Task: estimate the OFR2 result for Ir3Rh3Sn2 [R-3m] ((1+1) SL) (remark: doubtful: it includes the strain energy of another functional's geometry).
Answer: formation energy per atom -0.1 eV atom⁻¹

Task: estimate the rSCAN result for chalcopyrite CuBSe2 [I-42d].
Answer: formation energy per atom -0.2 eV atom⁻¹

Task: estimate the DFT (r2SCAN) result for Fe2CuCo2NiGa2 [P-4m2] (remark: doubtful: it includes the strain energy of another functional's geometry).
Answer: formation energy per atom -0.1 eV atom⁻¹

Task: estimate the DFT (r2SCAN) result for CoMoTa [Imma] ((1+1) SL).
Answer: formation energy per atom 0.0 eV atom⁻¹

Task: estimate the DFT (LDA) result for CoInMgPt [P4/mmm] ((1+1) SL) (remark: doubtful: it includes the strain energy of another functional's geometry).
Answer: formation energy per atom -0.3 eV atom⁻¹

Task: estimate the DFT-PBEsol result for Co2ScTi4Y [P-1] ((2+2) SL).
Answer: formation energy per atom -0.2 eV atom⁻¹

Q: What does DFT-PBEsol give for CoCuF4 [Cmmm] (1 + 1 superlattice)?
A: The formation energy per atom is -1.6 eV atom⁻¹.

Q: What does hybrid DFT (HSE06) give for ordered AlSb0.5As0.5 [P-6m2] ((1+1) SL)?
A: The formation energy per atom is -0.1 eV atom⁻¹.

Q: What does hybrid DFT (HSE06) give for BaCo3Pb2 [P6/mmm] (remark: doubtful: the cell isn't fully relaxed)?
A: The formation energy per atom is 0.1 eV atom⁻¹.

Q: What does MS-PBEl give for C2MoTa [P-6m2] ((3+3) SL) (remark: doubtful: it includes the strain energy of another functional's geometry)?
A: The formation energy per atom is -0.1 eV atom⁻¹.

Q: What does rSCAN give for Cl6GeLiNaPb [R3] (remark: doubtful: it includes the strain energy of another functional's geometry)?
A: The formation energy per atom is -1.5 eV atom⁻¹.

Task: estimate the MACE-MPA-0 (machine-learned potential) result for La2Ir3NiP4 [P-4m2].
Answer: formation energy per atom -1.0 eV atom⁻¹

Q: What does DFT (r2SCAN) give for Ti2Pt [I4/mmm]?
A: The formation energy per atom is -0.8 eV atom⁻¹.

Q: What does TM give for AgPdY2 [Fm-3m] (remark: doubtful: it includes the strain energy of another functional's geometry)?
A: The formation energy per atom is -0.5 eV atom⁻¹.

Q: What does DFT (r2SCAN) give for NaCuClI [P3m1]?
A: The formation energy per atom is -1.1 eV atom⁻¹.

Task: estimate the PET-OMat-S (machine-learned potential) result for Ba3SrCa4Sn2Si2 [Pm] (1 + 1 superlattice).
Answer: formation energy per atom -0.5 eV atom⁻¹

Task: estimate the hybrid DFT (HSE06) result for Sc3TiNiPt [Pmma] (2 + 2 superlattice).
Answer: formation energy per atom -0.6 eV atom⁻¹

Task: estimate the MACE-MPA-0 (machine-learned potential) result for BaCaIn2Sb4Sr [Cm] ((1+1) SL).
Answer: formation energy per atom -0.7 eV atom⁻¹

Task: estimate the DFT-PBEsol result for BCRu2 [P-6m2] ((3+3) SL).
Answer: formation energy per atom 0.1 eV atom⁻¹

Task: estimate the DFT (LDA) result for NaO3Ta [R3c] (remark: doubtful: it includes the strain energy of another functional's geometry).
Answer: formation energy per atom -3.0 eV atom⁻¹
In experiments on NaO3Ta (orthorhombic perovskite, Pnma), the formation enthalpy is -1378 kJ/mol (powder, 298 K, oxide melt solution calorimetry with thermochemical cycle).

Q: What does DFT (LDA) give for MnZr4 [I4/m] (remark: doubtful: it includes the strain energy of another functional's geometry)?
A: The formation energy per atom is 0.0 eV atom⁻¹.

Task: estimate the DFT-PBEsol result for NiCuSn4 [P4/mmm].
Answer: formation energy per atom -0.1 eV atom⁻¹

Task: estimate the hybrid DFT (HSE06) result for CSiSn [I-4m2] (remark: doubtful: it includes the strain energy of another functional's geometry).
Answer: formation energy per atom 0.7 eV atom⁻¹

Task: estimate the BEEF-vdW result for MnNiZr8 [C2/m] ((1+1) SL).
Answer: formation energy per atom -0.1 eV atom⁻¹